First-principles data

## NiCoO2 in P4/mmm
r²SCAN linear response results
mean-field T_N from linear-response exchange constants: 556 K

## Y₃O₄Cl in R-3m, No. 166
r²SCAN+rVV10 results
ρ: 4.91 g/cm3
energy of cohesion: 6.95 eV per atom

## Tl₃AlF₆ in I4/mmm, No. 139
HSE06 results
calculated Eg: 3.92 eV

## TlNbO3 in Ima2
HSE06 results
calculated lowest direct bandgap: 2.48 eV

## CaNiO3 in P-1
r²SCAN+U results
total magnetic moment per atom: 0.00 Bohr magnetons per atom

## wurtz-stannite Li₂CdSiS₄
HSE06 results
calculated lowest direct bandgap: 3.96 eV
lab value: band gap 3.76 eV

## LiMgF₃ in R3c, No. 161
HSE06 results
calculated Eg: 10.12 eV

## HfMnSb₂ in P-3m1, No. 164, transition: Curie
r²SCAN linear response, mean field results
mean-field TC from linear-response exchange parameters: 470 K

## Mg₂HfBr₆ in P3m1, No. 156
r²SCAN+rVV10 results
first-step mass loss due to Br release: 11.3 %

## Fe₅O₆F₂ in C2, No. 5
r²SCAN+U results
total magnetic moment per atom: 0.31 Bohr magnetons per atom

## InTa₉O₂₄ in C2/c, No. 15
r2SCAN results
ρ: 8.29 g/cm3
energy above the convex hull of competing phases: 34 meV atom⁻¹
energy of cohesion: 7.16 eV per atom

## Y7Te8I5 in Imm2
r²SCAN+rVV10 results
calculated Eg: 1.01 eV